First-principles data

1. PbTiS3 (P4mm): HSE06 calculated density 4.728 g/cm3, mean NN distance 2.391 Å, cell length a 4.649 Å, c 5.708 Å, mean distance between the S site and its first-shell neighbors 2.375 Å; vs experiment: PbTiS3 (tetragonal): density = 5.74 g/cm³ (calculated from X-ray cell)
2. CdAlSbS (R3m): r²SCAN (remark: without LO-TO splitting) ω_max(Γ) 412 cm-1
3. YLuSi2O7 (C2): sX-LDA computed E_gap 6.2 eV
4. SrCa3S4 (P4/mmm): HSE06 computed smallest valence-to-conduction band gap at the same k-point 3.419 eV, directional harmonic mean hole mass ⟨1/mh*⟩⁻¹ 0.505 m₀, GH 39.42 GPa, Hill-averaged Young's modulus 96.22 GPa, C11 107.1 GPa, C12 41.67 GPa
5. Zr2Ti2GeSi (P4mm): MACE-MPA-0 (machine-learned potential) heat of formation -0.8 eV/atom
6. Zr2CrMn2Fe (C2/m): rVV10 (remark: doubtful) net magnetic moment μ 0.5 μB per atom
7. LaIn2BiTe4 (P2/m), (001) in-plane biaxial strain of +3.6%, no out-of-plane cell relaxation: r²SCAN lowest zone-center optical phonon frequency (negative if imaginary) -40.16 cm-1
8. BCl (P42/nmc), at 1 GPa: rVV10 lowest zone-center optical phonon frequency (negative if imaginary) 27.54 cm-1
9. SrGaB2O6 (R-3), ε_biax = +1% in the (0001) plane: GGA-PBEsol lowest zone-center optical phonon frequency (negative if imaginary) 123.1 cm-1
10. Li2TlPBr6 (R-3): AM05 computed smallest valence-to-conduction band gap at the same k-point 2.162 eV
11. CaCdAl8O14 (C2): r²SCAN average electronic part of the relative permittivity 2.777, long-wavelength refractive index n∞ averaged over polarisation directions 1.666
12. PtGe (P4/nmm): GGA-PBEsol mean density of states in a window of roughly ±0.2 eV centred on EF 0.158 states/eV per atom, direction-averaged Drude plasma frequency 4.800 eV, in-plane Drude plasma frequency 4.841 eV, unscreened plasma frequency along c 4.716 eV, direction-averaged resistivity scaling figure of merit (ρ0λ) 21.31 10⁻¹⁶ Ω m², product of resistivity and electron mean free path in the ab plane 21.50 10⁻¹⁶ Ω m²
13. cubic perovskite SrSiO3, ε_[110] = -1.6%, uniaxial: PET-MAD-S 1.6 (machine-learned potential) directionally averaged lattice thermal conductivity κL at 300 K 16.32 W/(m K), isotopically pure lattice thermal conductivity κ_pure at 300 K, averaged over x, y and z 16.42 W/(m K)
14. Sr2CaGaN3 (P4/mmm), applied [110]–[001] shear of +1.8%: PET-OMat-S (machine-learned potential) lowest zone-center optical phonon frequency (negative if imaginary) 36.99 cm-1
15. Ag2SbOF5 (Imm2): HSE06 heat of formation -1.7 eV/atom
16. SnC2N2S2 (P-1): HSE06 computed smallest valence-to-conduction band gap at the same k-point 3.253 eV; vs experiment: optical gap = 3.37 eV (powder, diffuse reflectance)